DFT results

PBEsol gives RuCo in P3m1 a net magnetization of 0.54 μB per atom. LDA predicts that a freestanding sheet of CrNbSe4 has a net magnetization of 0.39 μB per atom. r2SCAN gives cubic cobalt ferrite (CoFe2O4) in Fd-3m (-3% biaxial strain in the (001) plane) a net magnetization of 1.86 μB per atom. As measured, unstrained CoFe2O4 (spinel, Fd-3m) has a saturation moment per atom of 0.529 μB (0 K). LDA (VWN) predicts that a freestanding sheet of chromium diselenide (CrSe2) (+4% uniaxial strain in its plane, at right angles to a shortest lattice vector) has a net magnetization of 0.71 μB per atom. PBE+U gives monoclinic LiV3O2F6 in P21/c a net magnetization of 0.50 μB per atom. PBE gives tetragonal Al2MnNi in P4/mmm (-1.5% biaxial strain in the (100) plane) a net magnetization of 0.53 μB per atom. As measured, unstrained Ni0.5Mn0.5Al (alloy, Pm-3m) has a saturation moment per atom of 0.385 μB (4 K, vibrating sample magnetometry). PBE predicts that tetragonal CaMnBi2 in P4/nmm (-3% biaxial strain in the (110) plane) has a net magnetization of 0.00 μB per atom. r2SCAN gives tetragonal Li6MnO4 in P42/nmc a net magnetization of 0.46 μB per atom. r2SCAN gives hexagonal YCrGe3 in P63/mmc (spins ferromagnetic) a net magnetization of 0.35 μB per atom. LDA gives orthorhombic CrPbO4 in Cmmm (+0.5% biaxial strain in the (001) plane) a net magnetization of 0.32 μB per atom. PBE gives tetragonal Sr3ZnFe2O6 in P4/mmm a net magnetization of 0.54 μB per atom. r2SCAN predicts that orthorhombic BaCaRu2O6 in Imm2 has a net magnetization of 0.40 μB per atom. PBEsol gives tetragonal Y2Co2O3S3 in P-4m2 a net magnetization of 0.14 μB per atom. r2SCAN predicts that hexagonal MnNbS4 in P-6m2 (remark: not the ground state) has a net magnetization of 0.57 μB per atom. PBE predicts that orthorhombic Rb2MnS2 in Ibam (on the lattice of Rb2MnSe2) has a net magnetization of 1.00 μB per atom. PBE predicts that TiTaNbCo9 in Amm2 (-1% uniaxial strain along [100]) (remark: doubtful: the cells may be in different spin or electronic states, so their differences needn't come from the stated change) has a net magnetization of 0.00 μB per atom.